Computed values

Hg₄SSe₂Te (No. 121), neutral antisite Hg on the Se sublattice, 32-site supercell
functional: HSE06
computed maximum gap around the Fermi energy: 0.506 eV

Rb₃WO₃F₃ (No. 146), substitutional H impurity at the O site, 1-in-9 replacement
functional: PBE0
computed maximum gap around the Fermi energy: 3.635 eV
computed ε(lowest unoccupied) − ε(highest occupied): 3.313 eV
total spin magnetic moment of the cell: 1 μ_B

M-type lutetium tantalate, substitutional Bi impurity at the Lu site, 1-in-4 replacement
functional: HSE06
computed maximum gap around the Fermi energy: 4.824 eV
computed ε(lowest unoccupied) − ε(highest occupied): 4.824 eV

Mo₄S₅Se₂Te, neutral antisite Te on the Se sublattice (site 2 of 2) in a sheet, 36-site supercell
functional: r²SCAN+rVV10
computed maximum gap around the Fermi energy: 1.649 eV
computed ε(lowest unoccupied) − ε(highest occupied): 1.649 eV

strontium dialuminate (No. 15)
functional: WC
computed maximum gap around the Fermi energy: 3.841 eV
computed ε(lowest unoccupied) − ε(highest occupied): 3.841 eV
measured: SrAl4O7 (C2/c): optical gap = 5.11 eV (powder, doped with 15% Dy3+, combustion synthesis, UV absorption)

SiSSe (No. 12), substitutional As impurity at the S site, 6.25% As substitution
functional: optB86b-vdW
remark: doubtful
computed maximum gap around the Fermi energy: 1.441 eV

cobalt pyroarsenate (No. 1), neutral F interstitial, 33-site supercell
functional: HISS
remark: not the ground state; doubtful
computed maximum gap around the Fermi energy: 1.675 eV

Ba3Sc4O9 (R-3m), Rb substituting for Ba (9-fold site), 16.7% Rb
functional: r²SCAN+D3(BJ)-ATM
remark: doubtful: the moment doesn't fit the electron count, so bands are partly filled on this k-mesh
computed maximum gap around the Fermi energy: 3.939 eV
computed ε(lowest unoccupied) − ε(highest occupied): 0.000 eV

hexagonal perovskite Ba₅Nb₄O₁₅, substitutional Mn impurity at the Nb site (3-fold site), 1-in-4 replacement
functional: LDA
computed maximum gap around the Fermi energy: 0.977 eV
computed ε(lowest unoccupied) − ε(highest occupied): 0.000 eV
measured: undoped Ba5Nb4O15 (layered perovskite, P-3m1): band gap = 3.85 eV

strontium tungstate (No. 15)
functional: mBJ
computed maximum gap around the Fermi energy: 5.387 eV
computed ε(lowest unoccupied) − ε(highest occupied): 5.387 eV

tetragonal perovskite strontium hafnate, substitutional Ru impurity at the Sr site, 1-in-6 replacement
functional: r2SCAN
remark: doubtful
computed maximum gap around the Fermi energy: 1.015 eV
measured: undoped SrHfO3 (cubic perovskite, Pm-3m): band gap = 6.1 eV

2H-WSe2 (P63/mmc), Ge substituting for W, 1 in 18
functional: HSE06+D3(BJ)
remark: doubtful
computed maximum gap around the Fermi energy: 0.455 eV
measured: undoped WSe2 (layer-type, P63/mmc): band gap = 1.2 eV

TlCdF₂Cl (No. 99), substitutional Br impurity at the Cl site, 25% Br substitution
functional: DD-RSH-CAM
computed maximum gap around the Fermi energy: 4.787 eV
computed ε(lowest unoccupied) − ε(highest occupied): 4.787 eV

tetragonal silicon disulfide (No. 122)
functional: HSE06
computed maximum gap around the Fermi energy: 4.197 eV
computed ε(lowest unoccupied) − ε(highest occupied): 4.197 eV

In₅Al₃As₄Sb₄ (No. 160), neutral In vacancy defect (site 1 of 5), 64-site supercell
functional: HSE06
computed maximum gap around the Fermi energy: 0.221 eV
computed ε(lowest unoccupied) − ε(highest occupied): 0.000 eV

InAlP₂ (No. 115), substitutional Pb impurity at the In site, 12.5% Pb substitution
functional: r2SCAN
computed maximum gap around the Fermi energy: 0.794 eV
computed ε(lowest unoccupied) − ε(highest occupied): 0.000 eV
measured: In0.5Al0.5P (zincblende random alloy, F-43m): smallest direct gap = 2.6 eV (film, low-temperature optical absorption)

Zn₄S₂SeTe (No. 156)
functional: HSE06
computed maximum gap around the Fermi energy: 1.263 eV
computed ε(lowest unoccupied) − ε(highest occupied): 1.263 eV

Rh2O3(II)-type ferric oxide
functional: HSE12
computed maximum gap around the Fermi energy: 2.973 eV
computed ε(lowest unoccupied) − ε(highest occupied): 2.973 eV
largest local magnetic moment (spin contribution): 4.224 μ_B
measured: Fe2O3 (R-3c): optical gap = 2.15 eV (roughly, at room temperature, from the reflectance spectrum, on a powder); Fe2O3 (α, corundum, R-3c): ordered moment = 5 μB (for Fe)

iron(III) niobate (No. 12), substitutional N impurity at the O site (site 2 of 4), 1-in-24 replacement
functional: B3LYP
remark: not the ground state
computed maximum gap around the Fermi energy: 2.700 eV
computed ε(lowest unoccupied) − ε(highest occupied): 2.700 eV
total spin magnetic moment of the cell: 29 μ_B
largest local magnetic moment (spin contribution): 4.076 μ_B
measured: undoped FeNbO4 (phase not stated): optical gap = 2.05 eV (indirect, photoelectrolysis quantum efficiency)

CsCrTe₂ (No. 160)
functional: r2SCAN
computed maximum gap around the Fermi energy: 0.684 eV
computed ε(lowest unoccupied) − ε(highest occupied): 0.684 eV

KNaLaNbO5 (P4/nmm), Ta substituting for Nb, 1 in 4
functional: HSE06
computed maximum gap around the Fermi energy: 5.106 eV
computed ε(lowest unoccupied) − ε(highest occupied): 5.106 eV

tetradymite-type Sb₂SeTe₂
functional: HSE06+D3
computed maximum gap around the Fermi energy: 0.331 eV
computed ε(lowest unoccupied) − ε(highest occupied): 0.331 eV
measured: band gap = 0.34 eV (296 K, optical transmission)

zircon-type scandium vanadate (No. 141)
functional: AM05
computed maximum gap around the Fermi energy: 2.588 eV
computed ε(lowest unoccupied) − ε(highest occupied): 2.588 eV
measured: optical gap = 3.49 eV (77 K, lowest band of the luminescence excitation spectrum)

scheelite calcium tungstate
functional: HSE06
computed maximum gap around the Fermi energy: 5.593 eV
computed ε(lowest unoccupied) − ε(highest occupied): 5.593 eV